First-principles data

compound	symmetry	system	theory	theoretical band gap [eV]	experiment
KMoO6V	Pnma	-	evGW0	5.60	-
Co3SSe2	Cmme	-	r2SCAN	0.00	-
BrCs2F6Pb	C2/m	-	r2SCAN+rVV10	2.25	-
BiCdClO2	P21/m	-	r2SCAN+U	3.45	-
K2P3	Fmmm	-	evGW0	2.12	-
SnGe4Te5	I4/m	-	r2SCAN+rVV10	0.09	-
BiCaLi	P4/nmm	-	HSE06 with spin-orbit coupling	0.67	-
Ge2Mn3O12Pb2	R-3	-	HSE06	0.47	-
TlSbF6	Fm-3m	-	r2SCAN	4.89	-
Mg2P2Zn	P3m1	-	DD-r2SCANH with spin-orbit coupling	1.88	-
CsK2Au3Bi2	P63/mmc	-	HSE06	0.92	-
Br2ClCsGe	Cm	-	HSE06	1.71	-
marcasite-type MnSb2	Pnnm	-	r2SCAN+rVV10	0.00	-
KAu2Bi	Pmmn	-	r2SCAN	0.41	-
thortveitite-type Cd2As2O7	C2/m	-	PBE	1.69	-
CdCsCuSe2	I-4m2	-	r2SCAN	1.26	-
Na2MgC4	P-4m2	start: r²SCAN	GW (G0W0 from r2SCAN)	6.98	-
FeGeNb4	P4/mcc	-	r2SCAN	0.00	-
hexagonal BaTiO3	P63/mmc	-	HSE06	3.36	BaTiO3 (tetragonal, P4mm): band gap = 3.2 eV (approximate)
VFe	P4/nmm	-	r2SCAN	0.00	-
Al2CaS4	I-4	-	DD-RSH-CAM	5.94	Al2CaS4 (Fddd): band gap = 4.83 eV (single crystal, 13 K, optical absorption)
F6Rb3Tl	I4/mmm	-	PBE0	5.87	-
YWO4Cl	C2/m	-	HSE06	4.53	-
Br3CsPb	P-1	-	HSE06	3.96	-